First-principles data

Crystal	Symmetry	Case	Theory	Calculated minimum direct band gap [eV]	lab value
BN	P-6m2	sheet, 4 layers	r²SCAN+rVV10	5.085	BN (hexagonal (layered), P63/mmc): smallest direct gap 6.42 eV (film, 300 K, photocurrent excitation spectroscopy)
K2CdSiSe4	I-4	(100) surface, 3.8 Å film	LDA	1.444	-
α-quartz silicon(IV) oxide	-	(0001) surface plane, t_film = 9.1 Å	PW91	3.858	bulk SiO2 (P42/mnm): optical gap 8.75 eV (single crystal, 290 K, optical absorption threshold)
beta-carborundum	-	(110) surface plane, slab thickness 6.2 Å, H-passivated	PBE	2.458	bulk SiC (cubic, F-43m): smallest direct gap 6.0 eV (300 K)